Simulation summary

According to GGA-PBEsol, tetragonal YV2Ga2 (space group No. 139) (at 5 GPa) (remark: without LO-TO splitting) has a highest Γ-point phonon frequency of 293 cm^-1. When MgGeO3 (R-3) is measured, the bulk modulus is 180 GPa (single crystal, high-pressure single-crystal X-ray diffraction). According to r²SCAN, post-perovskite MgGeO3 has a bulk elastic modulus of 191 GPa. At the GGA-PBEsol level, tetragonal FeCoNi2 (space group No. 123) (-1% biaxial strain in the (001) plane) shows a calculated energy band gap of 0.0 eV. At the GGA-PBEsol level, triclinic ordered ZnS0.6Te0.2Se0.2 (space group No. 1) shows a mean electronic dielectric constant ε_∞ of 7.041 and a zero-frequency electronic refractive index (directional average) of 2.654. In experiments on ZnSiAs2 (I-42d), the density is 4.69 g/cm³ (298 K, pycnometry) and a = 5.61, c = 10.88 Å (chalcopyrite, 298 K). According to r²SCAN, chalcopyrite ZnSiAs2 has a crystal density of 4.706 g/cm³, a mean nearest-neighbor separation of 2.387 Å, a lattice constant a of 5.606 Å, a c-axis lattice parameter of 10.93 Å and a mean bond length between the Si site and its 4 nearest neighbours of 2.366 Å. At the r²SCAN level, tetragonal KCuGaBO4 (space group No. 82) (remark: without LO-TO splitting) shows a highest Γ-point phonon frequency of 855 cm^-1. In experiments on unstrained BaBiO3 (R-3), the volume is 16.52 Å³/atom (diffraction). At the PET-OMat-S (machine-learned potential) level, rhombohedral BaBiO3 (space group No. 148) (+0.8% uniaxial strain along [0001]) shows an average volume per atom of 17 A^3/atom. According to r²SCAN, tetragonal RuPt (space group No. 123) (+3.6% shear strain between [100] and [001]) has a mean nearest-neighbor separation of 2.701 Å, a shortest Pt–neighbor distance in the first coordination shell of 2.701 Å and a maximum distance from Pt to its first-shell neighbors of 2.771 Å. At the HSE level, hexagonal KInSi (space group No. 187) shows a calculated energy band gap of 0.4 eV. According to r²SCAN, tetragonal BAl4As4Sb (space group No. 119) (+1.5% shear strain between [100] and [001]) has a calculated lowest direct band-gap energy E_dir of 0.639 eV. At the PBEsol+U level, monoclinic SrNbO2 (space group No. 12) (on the lattice of SrVO2) shows a DOS within ~0.4 eV of E_F of 0.484 states/eV per atom. According to r²SCAN, trigonal Ba3Al2MoO9 (space group No. 164) has a ΔH_f of -3.0 eV atom⁻¹.